Simulation summary

| formula | symmetry | system | theory | remark | result | measured |
|---|---|---|---|---|---|---|
| Bi$_{5}$SbSe$_{2}$Te$_{7}$ | P3m1 | +1% biaxial strain in the (0001) plane, other dimensions held | r²SCAN+D3(BJ) | - | E$_{strain}$ 1.896 meV atom⁻¹; ⟨σ$_{∥}$⟩ (tension positive) 0.902 GPa | - |
| ordered Ge$_{0.25}$Si$_{0.75}$O$_{2}$ | P$\bar{4}$ | +0.8% biaxial strain in the (001) plane | GGA-PBEsol | - | E$_{strain}$ 0.021 meV atom⁻¹; ⟨σ$_{∥}$⟩ (tension positive) 0.320 GPa | - |
| Cu$_{2}$KNbSe$_{4}$ | Ama2 | - | HSE | - | calculated bandgap energy 2.32 eV | - |
| GeRu | Pm$\bar{3}$m | - | PET-OMat-S (machine-learned potential) | - | cell volume per atom 14.0 Å^3/atom | - |
| GaHO$_{2}$ | Pmn2$_{1}$ | on the lattice of HInO2 | B3LYP | - | calculated minimum direct band gap 3.473 eV | GaHO2 (Pnma): band gap = 4.9 eV (nanostructure, UV-vis absorption) |
| YIn2AlN4 | I4/mmm | - | PET-OMAD-S (machine-learned potential) | - | cell volume per atom 12.1 Å^3/atom | - |
| Li$_{2}$Na$_{2}$SeTe | P4mm | - | revPBE | doubtful: it includes the strain energy of another functional's geometry | E$_{f}$ -1.03 eV/atom | - |
| SbO2 | P42/mnm | - | GGA-PBEsol | - | E$_{f}$ -1.24 eV/atom | Sb2O4 (cervantite, Pna21): formation enthalpy = -907.5 kJ/mol (298.15 K) |
| Mg2PI | R3m | - | vdW-DF2 | - | K$_{0}$ 22 GPa | - |
| SSeW | P$\bar{3}$m1 | -1% biaxial strain in the (0001) plane | PBE+D3(BJ) | doubtful: the gap is so narrow that the bands may be inverted | directional harmonic mean hole mass ⟨1/m$_{h}$*⟩⁻¹ 1.052 m_e | - |
| yttrium fluoride (YF$_{3}$) | Pm$\bar{3}$m | - | GGA-PBEsol | - | cell volume per atom 20.1 Å^3/atom | YF3 (Pnma): volume = 11.96 Å³/atom (diffraction) |
| ordered Si$_{0.5}$Ge$_{0.25}$Sn$_{0.25}$ | P$\bar{4}$m2 | -1.5% biaxial strain in the (001) plane | GGA-PBE | - | cell volume per atom 24.4 Å^3/atom | - |
| AuBa$_{2}$S$_{4}$Sb | Pmmm | at 0.5 GPa | GGA-PBEsol | doubtful | average DOS within approximately ±0.2 eV of the Fermi level 0.296 states/eV per atom | - |
| spinel trinickel tetrasulfide | - | - | DFT-LDA | - | average DOS within approximately ±0.4 eV of the Fermi level 0.626 states/eV per atom | - |
| Fe6PtNi | P4/mmm | - | EAM (force field) | doubtful: it relaxed to a cell whose proportions differ from the given one's by over 8% | arithmetic mean of the Voigt and Reuss shear moduli 79.43 GPa; E$_{VRH}$ 209.5 GPa; c$_{11}$ 338.2 GPa; c$_{12}$ 84.24 GPa; c$_{13}$ 164.7 GPa; c$_{33}$ 234.6 GPa | - |
| sodium tetrafluoroantimonate (NaSbF$_{4}$) | R$\bar{3}$m | - | GGA-PBE | - | cell volume per atom 14.8 Å^3/atom | NaSbF4 (P21/c): volume = 15.83 Å³/atom (diffraction) |
| Ca$_{2}$CrO$_{6}$Ru | P4/mmm | - | r²SCAN | - | total magnetic moment per atom 0.00 Bohr magnetons per atom | - |
| antifluorite potassium hexabromorhenate | - | - | GGA-PBE | not the ground state | arithmetic mean of the Voigt and Reuss shear moduli 5.11 GPa; E$_{VRH}$ 13.24 GPa; c$_{11}$ 15.99 GPa; c$_{12}$ 8.19 GPa; c$_{44}$ 6.12 GPa; largest local spin magnetic moment μ$_{spin}$ 2.350 μB | - |
| GeO$_{8}$Si$_{2}$Sn | P1 | -1.5% biaxial strain in the (001) plane | r²SCAN | - | unit-cell parameter a 5.049 Å; cell length b 5.129 Å; c 9.099 Å; theoretical density 3.189 g/cc; mean nearest-neighbour (NN) spacing 1.685 Å; shortest Ge–neighbor distance in the first coordination shell 1.740 Å | - |
| ordered InSe$_{0.75}$S$_{0.25}$ | P3m1 | - | PBE+D3(BJ) | without LO-TO splitting | highest-frequency Γ mode without LO–TO splitting 260 1/cm | - |
| F$_{7}$GeTl$_{3}$ | P4/mbm | - | GGA-PBEsol | - | directional harmonic mean hole mass ⟨1/m$_{h}$*⟩⁻¹ 1.143 m_e | - |
| AlMoN$_{2}$ | P4/mmm | on the lattice of MoVN2 | GGA-PBEsol | - | mean nearest-neighbour (NN) spacing 2.098 Å; Al-site bond length averaged over the 6 nearest neighbours 2.099 Å | - |
| Au$_{4}$CdGeLa$_{2}$ | R$\bar{3}$m | +2.4% biaxial strain in the (10-10) plane, other dimensions held | GGA-PBEsol | - | E$_{strain}$ 12.79 meV atom⁻¹; ⟨σ$_{∥}$⟩ (tension positive) 3.747 GPa | - |
| Al$_{2}$W | Fm$\bar{3}$m | on the lattice of TaAl2 | PET-OMat-S (machine-learned potential) | - | softest optical mode frequency at q = 0 (negative if unstable) 211.6 1/cm | - |